DFT results

χ-WCo3, -1.2% biaxial strain in the (0001) plane by DFT (PBEsol) -> strain normal to the (0001) plane 0.706 %
Ta3Pd in Pm-3n, #223 by DFT (r2SCAN) -> Poisson's ratio (Hill average) 0.308, longitudinal speed of sound in a polycrystal 4.714 km/s, transverse speed of sound in a polycrystal 2.482 km/s, elastic Debye temperature 319.9 K
A15 V3Si in Pm-3n, -0.5% uniaxial strain along [110] by CHGNet 0.3.0 (machine-learned potential) -> energy relative to the unstrained cell 0.097 meV/atom, uniaxial stress, positive in tension -0.838 GPa
Be3Zn4S5Se2 in R3m, #160, +4.5% shear strain between [1-100] and [0001] by PET-MAD-S 1.6+D3(BJ) (machine-learned potential) -> energy relative to the unstrained cell 4.109 meV/atom, shear stress 1.622 GPa
HfIr5Al4 in P4/mmm, +1.5% uniaxial strain along [001] by mBEEF -> volume 14 Å³ per atom
SrZnO2 in R-3m, #166, -1% biaxial strain in the (10-10) plane by DFT (PBEsol) -> volume 18 Å³ per atom [experiment: unstrained SrZnO2 (Pnma): volume 13.90 Å³/atom (diffraction)]
BaRuO4 in I41/a, #88 by MS1 (remark: not the ground state; doubtful: it includes the strain energy of another functional's geometry) -> formation energy -1.7 eV per atom
ZrNb2CrC4 in R3m, #160 by DFT (r2SCAN) -> formation energy -0.6 eV per atom
HfNb2MoC4 in C2/m, -0.75% uniaxial strain along [001] by DFT (r2SCAN) -> density of states within about 0.2 eV of the Fermi level 0.412 states/eV per atom, energy relative to the unstrained cell 0.849 meV/atom, uniaxial stress, positive in tension -3.151 GPa
Ag7Al3 in C2/m, #12 by DFT (r2SCAN) -> shortest distance from Al to its first shell of neighbours 2.768 Å, longest distance from Al to its first shell of neighbours 2.966 Å
Ge7Si4C3 in R3m, #160 by DFT (r2SCAN) -> formation energy 0.4 eV per atom
Zn2GaBiO6 in R3, #146 by TPSSh -> volume 11 Å³ per atom
Ba2Mg2Sb3 in C2/m, +0.5% uniaxial strain along [001] by DFT (r2SCAN) -> calculated band gap 0.5 eV
CdPb3SSe3 in Amm2, #38, Pm order by DFT (r2SCAN) -> median energy of the optical transitions 3.210 eV, energy relative to the Amm2 order -6.816 meV/atom
Sc4AgGa2In in R-3m, #166 by DFT (PBEsol) -> volume 19 Å³ per atom
Ti2RuSi2 in P4/mbm, -1.6% uniaxial strain along [100] by DFT (PBEsol) -> volume 14 Å³ per atom
RbK2Cu3Sb2 in R-3m, #166 by hybrid DFT (HSE06) -> calculated smallest direct gap 1.823 eV, shear modulus (Hill average) 10.43 GPa, Young's modulus (Hill average) 26.65 GPa, elastic constant C11 33.64 GPa, elastic constant C12 10.88 GPa, elastic constant C13 13.63 GPa
Ba4Ge3O10 in I4/mmm, #139 by DFT (PBEsol) -> mean electron effective mass 0.26 electron masses
ZrNb3Os in R3m by PET-OMat-S (machine-learned potential) -> formation energy -0.2 eV per atom
BiSbSe4 in C2/m, #12 by rev-vdW-DF2 -> formation energy -0.2 eV per atom
Hf4Mn2Ir4NiPtAl4 in I-42m, #121 by DFT (PBEsol) -> volume 15 Å³ per atom
GdMgAsO in P4/nmm, #129 by LDA+U+SOC -> calculated band gap 0.9 eV
FeCo3Ni in Pmm2, #25, on the lattice of IrCo3Ni by DFT (PBEsol) -> mean distance to the nearest neighbour 2.463 Å, mean distance from the Fe site to its 12 nearest neighbours 2.522 Å
InAl2B2As5 in C2, Cm order with 53% unlike pairs by MS-PBEl (remark: doubtful: it includes the strain energy of another functional's geometry) -> energy relative to the Cm order with 37% unlike pairs -8.324 meV/atom